compound; symmetry; case; measured; method; remark; result
Mn2Ir3Au3; P-4m2; -; -; PBE; -; magnetic moment 1.0 μB per atom
RuCrCN; P6_3mc; -; -; AM05; -; mean atomic volume 9 Å^3/atom
InGaAsSb; Cm; +3% biaxial strain in the (010) plane; -; PBE; -; mean atomic volume 31 Å^3/atom
cubic GeTe; Fm-3m; -; volume = 27.27 Å³/atom (diffraction); r²SCAN+SOC; -; mean atomic volume 27 Å^3/atom
LiBiPb2O6; R3; -1.5% biaxial strain parallel to (0001); -; PBEsol; doubtful; effective mass of electrons 2.36 m0
V6O7F5; Amm2; ordered, space group Amm2, 43% unlike pairs; -; r²SCAN; -; magnetic moment 0.6 μB per atom
TaWS2Se2; P3m1; -; -; r²SCAN+rVV10; -; mean atomic volume 20 Å^3/atom
CuAl; P4/mmm; -; -; PBE; -; DOS near EF (about ±0.2 eV) 0.314 states/eV per atom